Simulation summary

We ran DFT-r2SCAN on Si2B2O7 (space group C2) (no spin) and found that its theoretical density is 2.57 g/cc and its cohesive energy is 6.57 eV per atom.
We ran DFT-r2SCAN on LuLiSe2 (space group R-3m) and found that its theoretical density is 6.34 g/cc and its decomposition energy ΔE_d (compound minus competing phases) is -62 meV atom⁻¹.
We ran r²SCAN+rVV10 on Cs2Co2S2Cl (space group I4/mmm) and found that its heat of formation is -1.18 eV per atom.
When Ni2La8Sb5 (space group I-4) is calculated with DFT-r2SCAN, the magnetic moment is 0.00 μB/atom.
When K2LiRhF6 (space group Fm-3m) is calculated with the RPA on formation and cohesion (on PBEsol's orbitals), the RPA cohesive energy is 3.76 eV per atom and the formation energy in the random phase approximation is -2.55 eV per atom.
In the lab, MgSe (halite type, Fm-3m) shows a refractive index of 2.48 (at 589 nm). We ran an independent-particle absorption spectrum (r²SCAN+rVV10, shifted to G0W0's gap) on zinc blende MgSe (gap: G0W0, wavelength: 589, thickness: 500) and found that its calculated absorption onset offset E_onset − E_g is 0.01 eV, its spread of the absorption onset energy E_onset between polarisations is 0.00 eV, its α(589 nm) is 0.00 per μm, its theoretical maximum solar cell efficiency for a film 500 nm thick is 0.0 %, its refractive index at 589 nm is 2.05 and its birefringence at 589 nm is 0.000.
We ran DD-r²SCANH with spin-orbit coupling on BiCaRb (space group P4/nmm) and found that its DD-r2SCANH minimum direct gap minus fundamental gap is 0.05 eV.
We ran PBE+U on CsNiO2 (space group I-42d) and found that its cell volume per atom is 18.3 Å3/atom.
When CdCs3Br5 (space group I4/mcm) is calculated with r²SCAN+rVV10, the modulus of rigidity (G) is 8 GPa and the tensile modulus is 19 GPa.
When Th2NF5 (space group I41/amd) is calculated with r²SCAN+rVV10, the theoretical density is 8.35 g/cc, the decomposition energy ΔE_d (compound minus competing phases) is 65 meV atom⁻¹ and the cohesive energy is 6.67 eV per atom.
We ran DFT-PBE on Li2(BF4)F (space group P4222) and found that its cell volume per atom is 17.2 Å3/atom.
We ran DFT-PBE on SnBaSiS4 (space group Ama2) and found that its cell volume per atom is 27.6 Å3/atom.
When OsBaRb2O6 (space group Fm-3m) is calculated with DFT-r2SCAN, the heat of formation is -1.79 eV per atom.
We ran DFT-PBE on ReMoWC3 (space group R3) and found that its heat of formation is -0.07 eV per atom.
When LiBe2BO3F2 (space group C2) is calculated with DFT-HSE06, the calculated bandgap is 8.65 eV.
When KHPOF5 (space group P21) is calculated with r²SCAN+rVV10, the cell volume per atom is 15.1 Å3/atom.
We ran DFT-PBE on PtLaSi3 (space group I4mm) and found that its heat of formation is -0.85 eV per atom.
Experimentally, Mn5B2P (I4/mcm) has a saturation moment per atom of 0.6675 μB (polycrystal, 5 K, SQUID magnetometry). When Mn5B2P (space group I4/mcm) is calculated with DFT-r2SCAN, the largest atom-resolved magnetic moment is 2.37 Bohr magnetons, the saturation magnetic polarisation J_s is 1.54 T, the absolute DOS spin polarization at E_F is 60 % and the ferromagnetic stabilization energy relative to the lowest competing magnetic order is 36 meV per magnetic atom.
In the lab, GeP (C2/m) shows a volume of 20.75 Å³/atom (90 K, diffraction). We ran r²SCAN+D4 on GeP (space group I4mm) and found that its cell volume per atom is 17.7 Å3/atom.
When Ta2Na2CSb2 (space group I4/mmm) is calculated with DFT-r2SCAN, the heat of formation is -0.33 eV per atom.
We ran DFT-HSE06 on LaAgCs2Cl6 (space group Fm-3m) and found that its calculated E_g^dir is 5.47 eV.
We ran DFT-r2SCAN on Fe4Co5Ge3 (space group P3m1) and found that its magnetic moment is 1.42 μB/atom.
In the lab, VKO3 (Pbcm) shows a density of 2.9 g/cm³ (orthorhombic, directly measured). We ran r²SCAN+rVV10 on VKO3 (space group Pbcm) and found that its theoretical density is 3.02 g/cc, its decomposition energy ΔE_d (compound minus competing phases) is -21 meV atom⁻¹ and its cohesive energy is 5.45 eV per atom.
When YPt4Al4 (space group P4/nmm) is calculated with DFT-r2SCAN, the heat of formation is -1.12 eV per atom.
When NaClF2 (space group R-3m) is calculated with DFT-r2SCAN, the theoretical density is 2.39 g/cc, the decomposition energy ΔE_d (compound minus competing phases) is 9 meV atom⁻¹ and the cohesive energy is 2.77 eV per atom.
When MoVMg2O6 (space group R3) is calculated with DFT-r2SCAN, the largest atom-resolved magnetic moment is 1.20 Bohr magnetons, the saturation magnetic polarisation J_s is 0.00 T and the ferromagnetic stabilization energy relative to the lowest competing magnetic order is -5.2 meV per magnetic atom.
When Heusler VCo2Si is calculated with DFT-PBE, the heat of formation is -0.43 eV per atom.
When IrMg3 (space group P63/mmc) is calculated with DFT-r2SCAN, the magnetic moment is 0.00 μB/atom.
When BaCuF5 (space group C2/c) is calculated with DFT-r2SCAN, the calculated E_g^dir is 1.33 eV.
In experiments on MnNaF3 (Pnma), the volume is 12.76 Å³/atom (diffraction). When MnNaF3 (space group Imma) is calculated with DFT-r2SCAN, the cell volume per atom is 12.9 Å3/atom.
When Cr5Li13O18 (space group Fdd2) is calculated with r²SCAN+U+rVV10, the decomposition energy ΔE_d (compound minus competing phases) is 49 meV atom⁻¹.
When CuBa2NaO3 (space group P4/mmm) is calculated with DFT-r2SCAN, the theoretical density is 5.05 g/cc and the decomposition energy ΔE_d (compound minus competing phases) is 28 meV atom⁻¹.